DFT results

Pb4MgS5 (space group R-3m), at 2 GPa by PET-MAD-S 1.6 (machine-learned potential) → atomic volume 24 Å^3/atom
MnReRh₄Al₆ (space group I4/mmm) by PET-OMat-S (machine-learned potential) → atomic volume 14 Å^3/atom
Ba₄LiZn (space group P4/mmm) by PET-OMat-S (machine-learned potential) → C44 8.45 GPa, ν_VRH 0.214, aggregate compressional wave velocity VP 2.304 km/s, polycrystalline shear wave velocity 1.390 km/s, Debye temperature from elastic wave velocities 127.4 K
Mg₂ScZrAu₂Cu₂ (space group P4̄m2) by PET-OMat-S (machine-learned potential) (remark: without LO-TO splitting) → highest phonon wavenumber at q = 0 (without LO–TO splitting) 257 cm-1
AgAlTe₂ (space group Pmn2₁) by GGA-PBEsol → mean density of states in a window of roughly ±0.4 eV centred on EF 0.066 states/eV per atom
BaSrSeSO₈ (space group P3m1), (101̄0)-plane biaxial strain: +1% by r²SCAN → min. optical phonon freq. at Γ (imag. as negative) -63.66 cm-1, ⟨ε∞⟩ 2.427, n_avg (long-wavelength limit, mean over directions) 1.558
Al₂B₃N₅ (space group R3m), at a pressure of 5 GPa by GGA-PBEsol → theoretical minimum direct band gap 3.514 eV
Cd₃Zn₂Se₂Te₃ (space group R3m), (0001)-plane biaxial strain: -1.5% by HSE → min. optical phonon freq. at Γ (imag. as negative) 24.77 cm-1
Zn₃Hg₃Se₅Te (space group P3m1) by r²SCAN → min. optical phonon freq. at Γ (imag. as negative) 15.94 cm-1
SrPbHg₂O₂S₂ (space group P3m1) by rVV10 → heat of formation -1.1 eV/atom
Sr3Sc2O6 (space group I4/mmm) by SevenNet-l3i5 (machine-learned potential) → atomic volume 15 Å^3/atom
GaN (space group Cmc21) by GGA-PBEsol → isotropic shear modulus μ (Hill approximation) 108.0 GPa, Young's modulus E in the Hill approximation 271.9 GPa, C11 345.3 GPa, C12 127.4 GPa, C13 91.42 GPa, C33 384.4 GPa [measured: GaN (P63mc): shear modulus 123 GPa (isotropic average of measured elastic constants), Young's modulus 294 GPa]
SiBiTe₃ (space group P3̄1m) by r2SCAN+D3(BJ) (remark: without LO-TO splitting) → highest phonon wavenumber at q = 0 (without LO–TO splitting) 497 cm-1
V (space group Fd3̄m) by DFT-LDA → mean density of states in a window of roughly ±0.2 eV centred on EF 1.482 states/eV per atom
HfZn (space group P4/nmm) by GGA-PBEsol → min. optical phonon freq. at Γ (imag. as negative) 97.26 cm-1
MgSiO₃ (space group C2/m), (001)-plane biaxial strain: +2.4% by HSE → theoretical VBM–CBM gap 6.2 eV [measured: unstrained MgSiO3 (enstatite, Pbca): band gap 8.8 eV (300 K, normal-incidence specular reflectance)]